Simulation summary

We ran PET-OMat-S (machine-learned potential) on BaCu4As2 (R-3m, #166) and found that its volume is 18 A^3/atom. In the lab, it shows a volume of 18.09 Å³/atom (diffraction). When Ti2ZnN (P63/mmc) is calculated with r2SCAN+SOC, the volume is 13 A^3/atom. When Li2AgAsS4 (I-42m, #121) is calculated with DFT-r2SCAN, the hole effective mass mh* harmonically averaged over directions is 1.285 mₑ. We ran CHGNet 0.3.0 (machine-learned potential) on Mn2CoAl (F-43m) (+4.5% shear strain between [110] and [001]) and found that its lowest optical phonon frequency at Γ (imaginary shown as negative) is 139.4 cm^-1. When ordered Sc0.5In0.25Al0.25N (Pm, #6) is calculated with AM05 (remark: doubtful: it includes the strain energy of another functional's geometry), the heat of formation is -1.1 eV per atom. We ran DFT-PBEsol on Nb2WSi6 (C222, #21) and found that its B0 is 202 GPa. When YSc2Al6 (P6/mmm, #191) is calculated with HISS, the near-Fermi-level density of states (DOS, window half-width ≈ 0.2 eV) is 0.312 states/eV per atom. We ran vdW-DF2 on Ti2W (I4/mmm, #139) (+3% (001) biaxial strain) and found that its calculated E_gap is 0.0 eV. When Cu3Al2GaS6 (C2/m, #12) is calculated with PET-OMAD-S (machine-learned potential), the heat of formation is -0.6 eV per atom. We ran DFT-r2SCAN on ZrNbN2 (Pmma, #51) and found that its electron-phonon mass enhancement parameter λ is 0.553 and its electron mean free path at room temperature is 4.134 nm. When Fr2Cs2CuBr3 (Cmmm, #65) is calculated with DFT-HSE06 (remark: doubtful: it includes the strain energy of another functional's geometry), the energy of mixing ΔE_mix (reference states: Fr4CuBr3 and Cs4CuBr3, both in space group Cmmm) is 0.375 meV per atom. When LiBrF2 (P63/mmc, #194) is calculated with DFT-r2SCAN, the volume is 15 A^3/atom. When ZrPt5Sb (P4/mmm, #123) is calculated with LDA+SOC, the near-Fermi-level density of states (DOS, window half-width ≈ 0.2 eV) is 0.494 states/eV per atom. When Ca4Cu3AuGa2 (Cm, #8) (-1% (001) biaxial strain) is calculated with r2SCAN+SOC, the calculated E_gap is 0.0 eV. When ordered Cs0.5Rb0.5TlHgS2 (P2, #3) (+1% (001) biaxial strain) is calculated with DFT-PBEsol (remark: without LO-TO splitting), the highest phonon wavenumber at q = 0 (without LO–TO splitting) is 351 cm^-1. When AgInSTe (I212121, #24) is calculated with MACE-MPA-0+D3(BJ) (machine-learned potential), the heat of formation is -0.3 eV per atom. When TaNbIn (I4mm, #107) is calculated with DFT-r2SCAN (remark: doubtful), the ħω_p,c is 2.443 eV. When InSe (C2/m, #12) is calculated with rVV10, the heat of formation is -0.5 eV per atom. When InSe (phase not stated) is measured, the formation enthalpy is -28 kcal/mol (298 K). We ran DFT-r2SCAN on AuSiAs (R3m, #160) and found that its heat of formation is -0.1 eV per atom. When LaCuAlSi2 (I-4m2, #119) is calculated with MACE-MPA-0 (machine-learned potential), the arithmetic mean of the Voigt and Reuss shear moduli is 45.36 GPa, the aggregate Young's modulus Y (VRH) is 116.7 GPa, the elastic constant C11 is 153.9 GPa, the elastic constant C12 is 61.47 GPa, the elastic constant C13 is 65.19 GPa and the elastic constant C33 is 130.5 GPa. When PbMgCd2TeSSe2 (P1, #1) is calculated with DFT-PBEsol, the heat of formation is -0.6 eV per atom. We ran DFT-PBEsol on MgSnO3 (C2/m) and found that its heat of formation is -2.1 eV per atom. We ran DFT-HSE06 on MgRuGa (Pmmm, #47) and found that its volume is 18 A^3/atom. We ran revTPSS on Sr2CaAg3 (P4/mmm, #123) and found that its near-Fermi-level density of states (DOS, window half-width ≈ 0.2 eV) is 0.762 states/eV per atom. We ran HSEsol+SOC on BaHOBr (P63mc, #186) (keeping the SrHOBr lattice) and found that its calculated E_gap is 6.0 eV. When Ti2TaMo3 (Cmm2, #35) is calculated with DFT-r2SCAN, the cell length a is 3.177 Å, the b lattice parameter is 4.603 Å, the c lattice constant is 13.33 Å, the crystallographic density Dx is 9.618 g/cm^3 and the average nearest-neighbor distance is 2.690 Å. We ran PET-OMat-S (machine-learned potential) on NbSi2C3 (P3m1, #156) and found that its lowest optical phonon frequency at Γ (imaginary shown as negative) is 125.2 cm^-1. When ZrCu2Ni2Ga (Imm2, #44) (-1% (001) biaxial strain) is calculated with DFT-PBEsol (remark: without LO-TO splitting), the highest phonon wavenumber at q = 0 (without LO–TO splitting) is 381 cm^-1. When rock-salt MgSe (+5.4% [110]/[001] shear strain) is calculated with PBEsol+D3 (remark: without LO-TO splitting), the highest phonon wavenumber at q = 0 (without LO–TO splitting) is 199 cm^-1. When SrCu (Cmcm, #63) is calculated with DFT-r2SCAN, the lowest optical phonon frequency at Γ (imaginary shown as negative) is 95.07 cm^-1, the electron-phonon mass enhancement parameter λ is 0.228 and the electron mean free path at room temperature is 12.34 nm. We ran mBEEF on Sr2CuGa3 (Pmm2) and found that its near-Fermi-level density of states (DOS, window half-width ≈ 0.2 eV) is 0.629 states/eV per atom. We ran DFT-PBEsol on PtPdNi2Si2 (P4mm) (-0.8% uniaxial strain along [001]) and found that its near-Fermi-level density of states (DOS, window half-width ≈ 0.2 eV) is 0.151 states/eV per atom, its Drude ħω_p (rms average over x, y and z) is 3.601 eV, its basal-plane Drude plasma energy ħω_p is 3.760 eV, its ħω_p,c is 3.260 eV, its directionally averaged resistivity–mean free path product is 27.29 10⁻¹⁶ Ω m² and its product of resistivity and electron mean free path in the ab plane is 24.82 10⁻¹⁶ Ω m².